tetragonal Sr$_{3}$MgIn$_{12}$ (space group P4/mmm, No. 123) was studied in r2SCAN meta-GGA, where its stiffness coefficient c$_{11}$ equals 60.4 GPa, its stiffness coefficient c$_{12}$ equals 27.7 GPa, its stiffness coefficient c$_{13}$ equals 24.3 GPa, its stiffness coefficient c$_{33}$ equals 29.1 GPa, its stiffness coefficient c$_{44}$ equals 23.5 GPa and its stiffness coefficient c$_{66}$ equals 26.4 GPa.
Measurements on Co2NbAl (Fm-3m) find a saturation moment per atom of 0.3375 μB. Heusler Co$_{2}$NbAl (space group Fm$\bar{3}$m, No. 225) was studied in r2SCAN meta-GGA, where its μ_0M_s equals 0.45 T and its spin polarisation P(E$_{F}$) equals 100 %.
trigonal SrSn$_{2}$Ge$_{2}$ (space group P$\bar{3}$m1, No. 164) was studied in r2SCAN meta-GGA, where its density of states at the Fermi level equals 0.22 per eV per atom.
Within r2SCAN+rVV10, Rb2KCaCl5 (space group Immm) is found to have a shortest Ca–Cl bond length of 2.58 Å, a shortest Rb–Cl bond length of 3.20 Å and a shortest K–Cl bond length of 3.72 Å.